Calculated properties

[DFT-r2SCAN] ordered Mg₀.₂Cd₀.₈Te (space group No. 160), +0.75% uniaxial deformation along [1-100]: total energy per atom referenced to zero strain = 0.246 meV atom⁻¹, σ (uniaxial, tension positive) = 0.300 GPa
[WC] KGaH (space group No. 166): E_form = -0.27 eV/atom
[DFT-HSE06] ordered PbS₀.₈Te₀.₂ (space group No. 119): cell volume per atom = 38.1 Å³ per atom
[MS-B86bl] PbSiAs2 (space group I-42d) (remark: doubtful: the gap is so narrow that the bands may be crossed or inverted): computed minimum direct band gap = 0.191 eV
[DFT-r2SCAN] Rb₂NaAgTiSe₄ (space group No. 21): lattice parameter a = 6.832 angstrom, cell length b = 13.72 angstrom, unit cell dimension c = 6.075 angstrom, ρ = 3.880 g/cm^3, mean distance to the closest neighbouring atom = 2.751 angstrom
[PET-MAD-S 1.6 (machine-learned potential)] ordered Zn₀.₅Cd₀.₅S₀.₅Se₀.₅ (space group No. 8): cell volume per atom = 24.0 Å³ per atom
[DFT (LDA)] SbRh₃ (space group No. 221), (001) plane strained biaxially by +1.2%: cell volume per atom = 14.9 Å³ per atom
[DFT-PBEsol] Ag₂MnZrSe₄ (space group No. 42): ρ = 5.470 g/cm^3, mean distance to the closest neighbouring atom = 2.520 angstrom, lattice parameter a = 8.326 angstrom, cell length b = 8.337 angstrom, unit cell dimension c = 11.86 angstrom, average distance from the Ag site to its 4 nearest neighbors = 2.602 angstrom
[r2SCAN-L] B2 MgLa: computed Eg = 0.00 eV; vs measured: band gap 0 eV (a metal, no gap)
[DFT-r2SCAN] ordered Hf₀.₇₅Ti₀.₂₅O₂ (space group No. 71), in the unit cell of Hf₃SiO₈: mean distance to the closest neighbouring atom = 1.975 angstrom, average distance from the Ti site to its 6 nearest neighbors = 1.945 angstrom
[MS0] TaMn₄Ru (space group No. 216): cell volume per atom = 11.9 Å³ per atom
[MACE-MPA-0 (machine-learned potential)] tetragonal perovskite SrRuO₃ (space group No. 140): cell volume per atom = 12.5 Å³ per atom; vs measured: SrRuO3 (Pnma): volume 12.08 Å³/atom (diffraction)
[WC] CuCNSe (space group No. 160): E_form = 0.39 eV/atom
[DFT-PBEsol] CdZn₅S₃Se₃ (space group No. 156): cell volume per atom = 21.6 Å³ per atom
[LDA+SOC] CsCuS (space group No. 63), uniaxial ε_[010] = +2.4%, ε⊥ = 0: computed Eg = 1.56 eV
[HISS] Nb₃N (space group No. 187): density of electronic states g(E) within roughly 0.2 eV on either side of the Fermi level = 0.618 states/eV per atom, Fermi velocity averaged over the Fermi surface = 4.615 10⁵ m/s